formula; symmetry; case; theory; remark; result; experiment
orthorhombic rubidium silver iodide Rb₂AgI₃; Pnma; -; HSEsol; -; calculated energy gap 3.64 eV; -
CoRhPdZn; F-43m; -; DFT-r2SCAN; -; "theoretical density 10.29 g/cc; E_hull (compound itself excluded from the hull) 94 meV/atom; cohesive energy (E_coh) 4.15 eV per atom; DOS at the Fermi level 0.60 per eV per atom"; -
orthorhombic NaY(CO₃)₂; I222; -; DFT-r2SCAN; -; volume 16.1 Å3/atom; -
orthorhombic strontium tin chloride SrSn₂Cl₆; Amm2; -; r2SCAN+rVV10; -; volume 26.3 Å3/atom; -
tetragonal Ca₃Mg₂Si₂B₁₂; I4/mmm; -; DFT-r2SCAN; -; bulk modulus B 116 GPa; -
cubic cerium osmium phosphide CeOs₄P₁₂; Im3̄; -; r2SCAN+rVV10; -; formation enthalpy -0.72 eV per atom; -
spinel Cu2GeO4; I41/amd; -; DFT-PBEsol; -; "largest atomic magnetic moment 0.54 μ_B; μ0M 0.00 T; energy advantage of parallel spin alignment over the best alternative arrangement -52 meV per magnetic atom"; ordered moment 0.89 μB (for Cu, roughly, at 2 K, by neutron diffraction, on a powder)
Zr5Fe2H12; Cmmm; double counting: fixed, kelvin: 600; PBEsol+DMFT at 600 K with a fixed double counting; -; magnetic-ion character at the poorer band edge in DMFT, set to 0 if gapless or if a wide band determines the gap 0.0 %; -
tetragonal PdAu intermetallic; I4₁/amd; -; r2SCAN+rVV10; -; net magnetization 0.00 μB/atom; -
MnFeCl4; P21212; -; r2SCAN+U; -; "theoretical density 3.18 g/cc; E_hull (compound itself excluded from the hull) 21 meV/atom"; -
Mn4Ni3Cu3Ge2; P-6m2; -; DFT-r2SCAN; -; net magnetization 0.00 μB/atom; -
monoclinic LiTaPd₂ intermetallic; C2/m; -; DFT-r2SCAN; -; volume 15.3 Å3/atom; -
AgNO3; R3c; -; DFT-r2SCAN; -; "theoretical density 4.49 g/cc; cohesive energy (E_coh) 3.53 eV per atom"; AgNO3 (Pbca): density 4.4 g/cm³ (298 K)
orthorhombic tantalum iridium boride TaIrB; Pnma; -; DFT-PBE; -; formation enthalpy -0.60 eV per atom; -
orthorhombic nickel manganese oxide NiMn₂O₄; Imma; start: HSE06; spin-polarised G0W0 from HSE06; -; separation between the conduction band edge and the lowest unoccupied d level in G₀W₀ starting from HSE06 0.00 eV; -
hexagonal Lu₂Tl intermetallic; P6₃/mmc; -; DFT-r2SCAN; the magnetic order is undecided; "largest atomic magnetic moment 0.24 μ_B; μ0M 0.10 T; magnitude of the spin polarization at the Fermi level 58 %; energy advantage of parallel spin alignment over the best alternative arrangement 2 meV per magnetic atom"; -
K2US4; I4/mmm; -; r2SCAN+rVV10; -; net magnetization 0.00 μB/atom; -
LiSi2BN4; Pc; -; DFT-PBE; -; "theoretical density 3.17 g/cc; E_hull (compound itself excluded from the hull) 177 meV/atom; cohesive energy (E_coh) 5.74 eV per atom"; -
trigonal lithium tin selenide Li₂SnSe₃; P3̄1m; -; DD-r2SCANH with spin-orbit coupling; -; energy by which the lowest direct gap exceeds the band gap with the DD-r2SCANH functional 0.34 eV; -
NaCl-type HgTe; -; -; r2SCAN+D4; -; E_hull (compound itself excluded from the hull) 120 meV/atom; -
Co2CrSbO6; R3; -; r2SCAN+U; -; net magnetization 0.30 μB/atom; -
monoclinic thallium silver tantalum sulfide Tl₂AgTaS₄; C2; -; DFT-HSE06; -; calculated energy gap 2.53 eV; -
trigonal ScAl(BO₃)₂; P312; -; DFT-r2SCAN; -; formation enthalpy -3.04 eV per atom; -
orthorhombic francium lead iodide FrPbI₃; Cmcm; -; r2SCAN+rVV10; -; "theoretical density 5.88 g/cc; E_hull (compound itself excluded from the hull) 15 meV/atom"; -
rock-salt ZrN; -; -; DFT-r2SCAN; -; bulk modulus B 264 GPa; bulk modulus 248 GPa
triclinic P₃O₄F₅; P1; -; r2SCAN+D4; -; volume 14.4 Å3/atom; -
tetragonal CuMnSeI; P4/nmm; -; r2SCAN+rVV10; -; "theoretical density 5.44 g/cc; E_hull (compound itself excluded from the hull) 76 meV/atom; cohesive energy (E_coh) 3.46 eV per atom"; -
monoclinic KRh₂SbTe₃; Pm; -; DFT-r2SCAN; -; calculated energy gap 0.00 eV; -
monoclinic thallium manganese selenide Tl₄Mn₃Se₅; Cm; -; r2SCAN+rVV10; -; calculated minimum vertical gap between the valence and conduction bands 1.68 eV; -
rhombohedral MnIn₃P₃Se; R3m; -; DFT-HSE06; -; calculated energy gap 1.43 eV; -
trigonal Gd₄NH₄; P3̄m1; -; DFT-r2SCAN; -; net magnetization 0.00 μB/atom; -
tetragonal potassium hafnium chloride K₂HfCl₆; I4/m; -; r2SCAN+rVV10; -; net magnetization 0.00 μB/atom; -